Within PBE+rVV10L, an ultrathin sheet of rhombohedral WS2 (2-layer stack) is found to have a direction-averaged hole mass mh (harmonic mean) of 0.994 m_e. Within BLYP, rhombohedral intermetallic CoAg (No. 166) is found to have an electronic density of states near the Fermi level (within about 0.2 eV) of 1.077 states/eV per atom, a mean magnitude of the group velocity on the Fermi surface of 3.309 10⁵ m/s, a DOS spin polarization near EF of -73.63 % and a largest local spin magnetic moment μ_spin of 1.696 μB. Experimentally, MgZnO2 (alloy, P63mc) has a band gap of 4.5 eV (film). Within DFT (r2SCAN), the (11-20) surface plane of hexagonal magnesium zinc oxide (MgZnO2) (No. 187) (5.2-Å-thick slab) is found to have a calculated smallest direct gap of 2.815 eV. Within DFT-PBE, tetragonal scandium indium nitride (Sc3InN4) (No. 123) is found to have a volume of 11.9 A^3/atom. Within DFT (r2SCAN), O substituting for N (O(N)) (site 1 of 2) in monoclinic Hf2CN (No. 12) (with 25% oxygen) (remark: doubtful: the average over energy may be far from the value at the Fermi level itself, and can even change the other way) is found to have an electronic density of states near the Fermi level (within about 0.4 eV) of 0.239 states/eV per atom. Within RPBE, rock-salt ScN(110) surface (11.1-Å-thick slab) (remark: doubtful: it includes the strain energy of another functional's geometry) is found to have a γ_surf of 2.67 J m⁻². Within DFT-PBEsol, Si2CGe (Pmn21) is found to have a volume of 14.8 A^3/atom. Experimentally, TiCu (amorphous) has a density of 6.25 g/cm³. hexagonal intermetallic TiCu (No. 187) was studied in DFT-PBE, where its cell length a equals 2.709 Å, its c equals 4.566 Å, its density equals 6.377 g/cm³, its nearest-neighbor distance averaged over all atoms equals 2.709 Å and its shortest interatomic contact equals 2.709 Å. Within DFT-PBEsol, rhombohedral In4NAs3(11-20) surface (No. 160) (4.1-Å-thick slab) (remark: doubtful: it includes the strain energy of another functional's geometry) is found to have a γ_surf of 0.38 J m⁻². CrB-type ZrNi(110) surface (9.3-Å-thick slab) was studied in DFT (r2SCAN), where its work function equals 2.87 eV. trigonal zirconium titanium nitride (Zr2TiN3) (No. 164) was studied in DFT-PBEsol, where its electronic density of states near the Fermi level (within about 0.4 eV) equals 0.345 states/eV per atom. Within DFT-PBEsol, a neutral Ti vacancy defect (v(Ti)) (site 1 of 2) in orthorhombic tungsten titanium oxide (WTi3O8) (No. 65) (simulation box of 24 atoms) (remark: doubtful) is found to have an electronic density of states near the Fermi level (within about 0.4 eV) of 0.000 states/eV per atom. Experimentally, InS (Pnnm) has a density of 5.18 g/cm³. InS (Fm-3m) was studied in DFT (r2SCAN), where its cell length a equals 5.639 Å, its density equals 5.439 g/cm³, its nearest-neighbor distance averaged over all atoms equals 2.820 Å and its mean separation ⟨d⟩ between sulfur and its 6 closest neighbors equals 2.820 Å. trigonal intermetallic CaCdSn (No. 157) was studied in DFT (LDA), where its cell length a equals 7.446 Å and its c equals 4.550 Å. A neutral S vacancy defect (v(S)) in hexagonal TaMoS2Se2 (No. 187) (simulation box of 24 atoms) was studied in vdW-DF-cx (remark: doubtful), where its electronic density of states near the Fermi level (within about 0.4 eV) equals 0.222 states/eV per atom. Within HSE03, neutral interstitial O (O(i)) in hexagonal La2O2S (simulation box of 30 atoms) is found to have a calculated widest gap in the density of states around EF of 3.611 eV and a calculated electronic gap between occupied and empty levels of 3.611 eV. Within DFT-PBE, Sn substituting for In (Sn(In)) in monoclinic indium gallium aluminum antimonide (InGa2AlSb4) (No. 6) (1-in-4 replacement) is found to have a calculated electronic gap between occupied and empty levels of 0.000 eV. Within r²SCAN+rVV10, Ga substituting for Ge (Ga(Ge)) (next to 2 S and 1 Se) in monoclinic Ge4S2SeTe (No. 6) (with 25% gallium) is found to have a calculated electronic gap between occupied and empty levels of 0.000 eV. Within DFT-PBE, monoclinic intermetallic IrRh5 (No. 12) is found to have a volume of 14.1 A^3/atom. The (010) surface of In3PAsSb (Cm) (8.7 Å film) was studied in DFT (LDA), where its conduction band minimum below the vacuum level equals 4.13 eV. The (100) surface of LiAg3Cl4 (C2/m) (6.4 Å film) was studied in PET-MAD-S 1.6 (machine-learned potential), where its γ_surf equals 0.38 J m⁻². A neutral N vacancy defect (v(N)) (site 4 of 4) in monoclinic SiGe2N4 (No. 11) (28-atom cell, chemical potentials of the pure elements) was studied in MACE-MPA-0 (machine-learned potential), where its defect formation enthalpy ΔHf equals 2.12 eV. Within RPBE, Al substituting for Si (site 1 of 2) in TaTi3Si4 (Pmmm) (1 in 16) (remark: doubtful: it includes the strain energy of another functional's geometry) is found to have a substitution energy of 0.20 eV. tetragonal intermetallic Ni2MnGa(100) surface (No. 139) (3.7-Å-thick slab) was studied in SevenNet-l3i5 (machine-learned potential), where its γ_surf equals 1.52 J m⁻².